Calculated properties

Within PET-OMAD-S (machine-learned potential), Zr2InN [#63] is found to have a K_0 of 128 GPa.

Zr2Nb3MoN6 [#38] was studied in PET-OMAD-S (machine-learned potential), where its K_0 equals 276 GPa.

Within PBEsol, AuCu2NiSn2 [#12] is found to have a K_0 of 126 GPa.

ordered Sc3Hf0.5Zr0.5O6 [#6] was studied in r²SCAN, where its K_0 equals 202 GPa.

Within PET-MAD-S 1.6 (machine-learned potential), ordered CaSe0.8Te0.2 [#87] is found to have a K_0 of 48 GPa.

AgCuAl3 [#107] was studied in EAM (force field), where its K_0 equals 102 GPa.

Within MACE-MPA-0 (machine-learned potential), ordered Ca2Pb3As3O12Br0.5Cl0.5 [#147] is found to have a K_0 of 58 GPa.

Within EAM (force field), Fe2Co2Ni3Au5 [#8] is found to have a K_0 of 147 GPa.

Within HSE06, ordered TiIn0.5Al0.5 [#123] is found to have a K_0 of 115 GPa.

Within PET-OMAD-S (machine-learned potential), TiPd7 [#139] is found to have a K_0 of 193 GPa.

Ti5Nb4 [Fmmm] was studied in PET-MAD-S 1.6 (machine-learned potential) (remark: doubtful: it relaxed to a cell whose proportions differ from the given one's by over 8%), where its K_0 equals 111 GPa.

Within PBEsol, Ta2AlC [#160] is found to have a K_0 of 206 GPa. As measured, Ta2AlC (P63/mmc) has a bulk modulus of 251 GPa (by compression in a diamond-anvil cell).